Calculated properties

Si₃Ge₅ [P4̄3m, No. 215]; SCAN; energy of formation 0.03 eV per atom
cubic perovskite YAlO₃; DFT (PBE); bulk modulus 202 GPa [measured: YAlO3 (GdFeO3-type perovskite, Pnma): bulk modulus 192 GPa (isothermal, from high-pressure compression)]
MnFeP₂S₆, 2D form; r2SCAN meta-GGA (remark: doubtful); work function 5.37 eV
Fe₂PtNi [R3̄m, No. 166]; EAM (force field); lowest optical phonon at the zone centre (negative if imaginary) 55.69 cm⁻¹
ZrGeN₂ [P4/mmm, No. 123]; MACE-MPA-0 (machine-learned potential); bulk modulus 151 GPa
Si₂CGe [R3m, No. 160], -0.8% biaxial strain in the (0001) plane; DFT (PBE); strain normal to the (0001) plane 0.653 %
LaCo2F8 [I-42m]; PBE+U; lattice constant a 4.914 Å; lattice constant c 12.02 Å
AgCu₅I₆ [Pm, No. 6], -0.75% uniaxial strain along [010]; SevenNet-l3i5 (machine-learned potential); volume 29.1 Å³ per atom
Y2AuCuSb4 [P-4m2]; optB88-vdW; density of states within about 0.2 eV of the Fermi level 0.305 states/eV per atom
IrMn [P4/mmm, No. 123]; DFT (PBE) (remark: not the ground state); elastic constant C12 63.83 GPa; elastic constant C13 178.7 GPa; elastic constant C33 450.6 GPa; elastic constant C44 219.0 GPa; largest spin moment on one atom 1.415 μB; Poisson's ratio (Hill average) 0.224
WGeSiO₆ [P2, No. 3], -2% biaxial strain in the (001) plane; DFT (PBE); theoretical smallest direct gap 0.903 eV
MnNiSe2 [R-3m]; DFT (PBEsol) (remark: doubtful); density of states within about 0.2 eV of the Fermi level 0.343 states/eV per atom; mean Fermi velocity 4.341 10⁵ m/s; spin polarisation near the Fermi level 42.88 %; largest spin moment on one atom 3.700 μB
HfTiCN [R3m, No. 160], on the lattice of HfZrCN; revPBE; density of states within about 0.2 eV of the Fermi level 0.329 states/eV per atom
BaCdOS [R3m], on the lattice of BaSrOS; SevenNet-l3i5+D3(BJ) (machine-learned potential); lowest optical phonon at the zone centre (negative if imaginary) -36.37 cm⁻¹
Zn₄Te₃O [P4̄3m, No. 215]; PBE+D4 (remark: doubtful); density of states within about 0.2 eV of the Fermi level 0.132 states/eV per atom
KMnAs [P4/nmm, No. 129]; DFT (PBEsol); density 4.011 g/cm³; mean distance to the nearest neighbour 2.758 Å; lattice constant a 4.176 Å; lattice constant c 8.022 Å; mean distance from the K site to its 13 nearest neighbours 3.554 Å [measured: a = 4.382 Å (powder, 14 K, neutron diffraction)]
Sr2MgCr2O7 [P-421m]; PBE+U; net moment 0.33 μB per atom
Bi₂MnFeO₆ [P4/mmm, No. 123], at 4 GPa; DFT (PBE); density of states within about 0.2 eV of the Fermi level 0.363 states/eV per atom; spin polarisation near the Fermi level -42.76 %; largest spin moment on one atom 3.195 μB
CoNi₂Al₃ [P4/mmm, No. 123], +4.5% shear strain between [100] and [001]; r²SCAN+rVV10; theoretical band gap 0.00 eV
ZrHfN₂ [P4/mmm, No. 123]; DFT (PBE) (remark: without LO-TO splitting); top optical phonon 502 cm⁻¹
Hf₆CN₅ [P3̄m1, No. 164]; PET-MAD-S 1.6 (machine-learned potential); lowest optical phonon at the zone centre (negative if imaginary) 66.66 cm⁻¹
TiMoS₄ [P6̄m2, No. 187], -4.5% biaxial strain in the (0001) plane; PBE+D3(BJ); volume 16.4 Å³ per atom
TaNbO5 [P21/m], +3.6% biaxial strain in the (001) plane, other dimensions held; SevenNet-l3i5 (machine-learned potential); energy relative to the unstrained cell 47.34 meV/atom; mean in-plane stress, positive in tension 14.02 GPa
Hf₃Pd [P6₃/mmc, No. 194], at 5 GPa; DFT (PBEsol); lattice constant a 5.904 Å; lattice constant c 4.966 Å; density 14.22 g/cm³; mean distance to the nearest neighbour 2.898 Å; mean distance from the Pd site to its 12 nearest neighbours 2.970 Å
Mo₂VSnS₈ [P6̄m2, No. 187]; HSEsol; theoretical band gap 0.00 eV
Nb₂WMoSe₈ [Pmm2, No. 25], -1.5% uniaxial strain along [001]; r²SCAN+D3(BJ); lattice constant a 3.397 Å; lattice constant b 12.88 Å; lattice constant c 5.768 Å; density 7.220 g/cm³; mean distance to the nearest neighbour 2.539 Å; shortest distance from W to its first shell of neighbours 2.516 Å
Cs₂ClBr [R3̄m, No. 166]; r2SCAN meta-GGA; lowest optical phonon at the zone centre (negative if imaginary) 47.71 cm⁻¹; mean electronic relative permittivity 2.389
NbTeF₂ [P4/mmm, No. 123]; r²SCAN+rVV10 (remark: doubtful: the pseudopotential, basis or grid may have caused an error); volume 22.7 Å³ per atom
rock-salt LiCl [Fm-3m], -2% biaxial strain in the (001) plane; DFT (PBEsol) (remark: without LO-TO splitting); top optical phonon 251 cm⁻¹ [measured: LiCl (Fm-3m): highest zone-centre phonon 201 cm⁻¹ (film, far-infrared transmission)]
SnSi₄CGe₄ [R3m, No. 160]; GFN1-xTB (tight binding); density of states within about 0.2 eV of the Fermi level 0.116 states/eV per atom
NiFe [Pm3̄m, No. 221]; revPBE; net moment 1.82 μB per atom [measured: Fe0.5Ni0.5 (alloy, Fm-3m): saturation moment per atom 1.69 μB (experimental value quoted from Swartzendruber et al.)]
cubic InP [F4̄3m, No. 216], -1.5% uniaxial strain along [110], other dimensions held; GW (G₀W₀@PBE); theoretical band gap 1.31 eV [measured: unstrained InP (zincblende, F-43m): band gap 1.34 eV (300 K, direct)]